First-principles data

AlB2-type VB2 [P6/mmm] / PBEsol / volume per atom 8 A^3/atom [experiment: volume = 7.82 Å³/atom (diffraction)]
rhombohedral Bi2S2Te [R3m], atomically thin sheet, 2 monolayers / GW (G₀W₀@r2SCAN) / theoretical band gap 0.9 eV
tetragonal Ga2HfY2 [P4/mbm], (100) face, 18.2 Å thick film / r²SCAN / surface energy σ 1.7 J/m^2
Sn2S3Te [Pmc21] / PBEsol+D3(BJ) (remark: doubtful: it includes the strain energy of another functional's geometry) / heat of formation -0.4 eV atom⁻¹
monoclinic Sc2Y3 [C2/c], (001) face, 8.3 Å thick film / r²SCAN / surface energy σ 1.3 J/m^2
Sc3Rh2In4 [P-6], Al substituting for In (12-fold site), 1 in 12 / HSE06 / substitution energy -0.4 eV
monoclinic Hf2N3Y2 [C2/m], (001) face, 10.9 Å thick film / r²SCAN / work function Φ 3.7 eV
tetragonal Al2CoCuRu2 [P4/mmm], (110) face, 8.2 Å thick film / WC (remark: doubtful: it includes the strain energy of another functional's geometry) / surface energy σ 2.2 J/m^2
tetragonal As3Ca2CuPd4 [P-4m2] / r²SCAN / near-Fermi-level density of states (DOS, window half-width ≈ 0.4 eV) 0.464 states/eV per atom
Au5Ag4 [I4/mmm], (100) surface, 8.6 Å film / r²SCAN (remark: doubtful) / work function Φ 4.6 eV
tetragonal Mg2PRu2 [P4/mbm], (100) face, 6.0 Å thick film / r²SCAN / work function Φ 3.6 eV
ZrNb2CN2 [P-3m1] / r2SCAN+SOC / near-Fermi-level density of states (DOS, window half-width ≈ 0.2 eV) 0.387 states/eV per atom
VMo2CrN4 [P3m1], neutral V-on-Mo antisite (site 1 of 2), 32-atom cell / PBEsol (remark: doubtful: the cells may differ in a second way, such as a distortion that only some of them made, so their differences needn't come from the stated change) / maximum atomic displacement in the host lattice 0.089 angstrom
Sr2SbSnP [P21/m], (010) surface, 13.2 Å film / optB88-vdW / E_vac − E_CBM 3.6 eV
monoclinic Ni5Pd2Pt2 [C2/m], (100) face, 20.8 Å thick film / HISS (remark: doubtful: it includes the strain energy of another functional's geometry) / surface energy σ 1.4 J/m^2
tetragonal Al4EuRhSi2 [P4/mmm] / r²SCAN / near-Fermi-level density of states (DOS, window half-width ≈ 0.4 eV) 0.468 states/eV per atom / spin polarisation of the electronic states near the Fermi level 53.90 % / maximum site-projected spin moment 6.456 Bohr magnetons
tetragonal O5Sc4 [I4/m], (001) face, 6.5 Å thick film / PBEsol / work function Φ 1.6 eV
cubic double perovskite Ba2O6ReZn, V_Re^× center, 40-atom supercell, referenced to the pure elements / MS-B86bl (remark: doubtful: it includes the strain energy of another functional's geometry) / formation energy E_f 7.4 eV
tetragonal NiTi2 [I4/mmm], (110) face, 12.6 Å thick film / r²SCAN / near-Fermi-level density of states (DOS, window half-width ≈ 0.2 eV) 0.905 states/eV per atom
rhombohedral Al3Ga2N5 [R3m], V_Ga^× center (site 1 of 2), 40-atom supercell / HSE06 (remark: doubtful) / theoretical maximum bandgap in the neighbourhood of the Fermi energy 1.004 eV [experiment: Al0.6Ga0.4N (alloy, wurtzite, P63mc): band gap = 4.72 eV (film, 295 K, optical transmission)]
rhombohedral Li2MgN2Zn [R3m] / PBEsol / harmonic mean of the directional hole effective masses 0.462 mₑ / Voigt–Reuss–Hill shear modulus 86.72 GPa / VRH-averaged elastic modulus E 206.7 GPa / elastic constant C11 223.6 GPa / elastic constant C12 49.43 GPa
orthorhombic In2O5Sn [Cmcm], (001) face, 15.7 Å thick film / SG4 / valence band maximum below the vacuum level 6.3 eV
tetragonal Pt9SbSn2 [P4/mmm], Sn_i^× center, 24-atom supercell / PBEsol / near-Fermi-level density of states (DOS, window half-width ≈ 0.4 eV) 0.582 states/eV per atom
tetragonal Ag4Ba2InSn3 [P-4m2], In_Ba^× center, 30-atom supercell, referenced to the pure elements / SevenNet-0 (machine-learned potential) / formation energy E_f 2.3 eV